{"formula": "tetragonal SrPd2Ge2", "sg": "I4/mmm, tetragonal", "xc": "PBEsol", "mean atomic volume [Å³ per atom]": 19}
{"formula": "tetragonal GeC3", "sg": "P-4m2, tetragonal", "xc": "PBEsol", "mean atomic volume [Å³ per atom]": 9}
{"formula": "orthorhombic NiSn4", "sg": "Ccce, orthorhombic", "xc": "r2SCAN", "remark": "doubtful: this method may have relaxed the cell to another structure than the given one", "mean atomic volume [Å³ per atom]": 23}
{"formula": "cubic Zr4Co4BiSb3", "sg": "P-43m, cubic", "xc": "PBEsol", "mean atomic volume [Å³ per atom]": 18}
{"formula": "tetragonal Cu2TlTe2", "sg": "I4/mmm, tetragonal", "xc": "r2SCAN", "mean atomic volume [Å³ per atom]": 25}
{"formula": "tetragonal BaSrTi2O6 (BST 50/50)", "sg": "P4mm, tetragonal", "xc": "PBE", "mean atomic volume [Å³ per atom]": 13}
{"formula": "orthorhombic Nb2CTe", "sg": "Imm2, orthorhombic", "xc": "PBE", "mean atomic volume [Å³ per atom]": 17}
{"formula": "trigonal CuSb2GaSe5", "sg": "P3m1, trigonal", "xc": "PBE+D3(BJ)", "mean atomic volume [Å³ per atom]": 22}
{"formula": "orthorhombic ZrTiO4 (zirconium titanate)", "sg": "Pmc2_1, orthorhombic", "xc": "PBEsol", "mean atomic volume [Å³ per atom]": 18}
{"formula": "rhombohedral Cs2O (dicesium oxide)", "sg": "R-3m, rhombohedral", "experiment": "volume = 33.10 Å³/atom (diffraction)", "xc": "PBE", "mean atomic volume [Å³ per atom]": 39}
{"formula": "tetragonal SnPbS2", "sg": "P4/mmm, tetragonal", "xc": "LDA", "mean atomic volume [Å³ per atom]": 24}
{"formula": "In6Se5S", "sg": "Cm", "xc": "rev-vdW-DF2", "mean atomic volume [Å³ per atom]": 29}